First-principles data

- ordered Cs₀.₂₅Rb₀.₅K₀.₂₅H (#123), -4.5% equibiaxial strain in (001), other strain components zero: revTPSS calculated band gap 2.6 eV
- MgCdSi2Sb2As2 (C2): DFT (r2SCAN) calculated band gap 0.9 eV
- ScZn3InO6 (R3m): PBE0 calculated band gap 3.7 eV
- Ga₄Al₂Sb₃P₃ (#156): HISS calculated band gap 0.5 eV
- In2TiAlSb2P2 (P1): hybrid DFT (HSE06) (remark: doubtful) calculated band gap 1.1 eV
- HgPbSe (P3m1): optPBE-vdW (remark: doubtful: it relaxed to a cell whose proportions differ from the given one's by over 8%) calculated band gap 0.6 eV
- Mg2Zn3Te5 (R3m): LDA+U calculated band gap 1.4 eV
- ordered PbSe₀.₇₅Te₀.₂₅ (#166): DFT (PBEsol) calculated band gap 0.3 eV
- PtTe2 (Pnnm): HISS calculated band gap 0.0 eV [measured: PtTe2 (layered 1T, P-3m1): band gap 0.5 eV (monolayer, scanning tunneling spectroscopy)]
- NaH₂N (#113), biaxial ε∥ = -1.5%, (001) plane: DD-RSH-CAM calculated band gap 6.2 eV
- Al3BP4 (Amm2): HSEsol calculated band gap 1.6 eV
- Pt₇Ni₂ (#162), pressure: 7.5 GPa: PBEsol+DMFT calculated band gap 0.0 eV
- ordered PbS₀.₂₅Se₀.₅Te₀.₂₅ (#10), biaxial ε∥ = +0.8%, (001) plane: DFT (PBEsol) calculated band gap 0.0 eV
- B₂PN (#160): QSGW calculated band gap 1.4 eV
- Pb5Si3 (Cm): DFT (PBEsol) calculated band gap 0.0 eV
- chalcopyrite AgGaS₂: hybrid DFT (HSE06) calculated band gap 2.3 eV [measured: band gap 2.75 eV (298 K)]
- Ga₂TaBiO₈ (#65), with the lattice vectors of Ga₂TaSbO₈: LC-ωPBE calculated band gap 7.6 eV
- CuNb5 (Cmmm): DFT (r2SCAN) calculated band gap 0.0 eV
- Sc₃Ag₂Zn₃ (#189): rev-vdW-DF2 calculated band gap 0.0 eV
- Sn₂PbGeSe₂Te₂ (#6), biaxial ε∥ = -1.6%, (001) plane: DFT (LDA) calculated band gap 0.0 eV
- PbHfO₃ (#160), biaxial ε∥ = -1.5%, (0001) plane: hybrid DFT (HSE06) calculated band gap 4.1 eV [measured: unstrained PbHfO3 (perovskite, Pbam): band gap 3.4 eV (optical measurement)]
- VMo₅Al₂ (#115): DFT (PBEsol) calculated band gap 0.0 eV
- LaZnPO (#166): DFT (PBEsol) calculated band gap 1.1 eV [measured: LaZnPO (phase not stated): optical gap 1.7 eV (direct allowed; weak absorption tail below 3 eV, assigned with bulk data and calculations, optical absorption)]
- Heusler TiCu₂Al, -1.5% uniaxial deformation along [110]: AM05 calculated band gap 0.0 eV